GGA-PBE gives the neutral H interstitial in alpha-hafnium metal (36-atom cell, from the pure elements) a ΔEf of -0.33 eV.
Experimentally, NaYS2 (R-3m) has a band gap of 4.01 eV (doped, band edge in photoluminescence excitation). mBJ gives sodium yttrium sulfide (space group R-3m) a calculated largest Eg near the Fermi energy of 3.265 eV and a calculated ε(lowest unoccupied) − ε(highest occupied) of 3.265 eV.
GGA-PBE predicts that the (100) Al2NiPt surface (space group Pmn21) (6.2 Å film) has a DOS within ~0.2 eV of EF of 0.460 states/eV per atom.
PET-OMat-S+D3(BJ) (machine-learned potential) gives Sc9AlIn2N12 (space group C2/m) a volume of 11.2 Å³ per atom.
r2SCAN+D3(BJ) predicts that Hf3S2Se2Te2 (space group C2/m) has a DOS within ~0.2 eV of EF of 0.103 states/eV per atom.
GGA-PBE gives Cd substituting for Li in LiSrTiH6 (space group F-43m) (1 in 4) (remark: doubtful) a calculated largest Eg near the Fermi energy of 1.347 eV.
B3LYP gives thallium tetrafluoroaluminate (space group P4/mmm) a calculated bandgap energy of 5.92 eV.
r²SCAN predicts that the (010) surface of Cs2AuCuO2 (space group C2/m) (5.8 Å film) has a conduction band minimum below the vacuum level of 0.81 eV.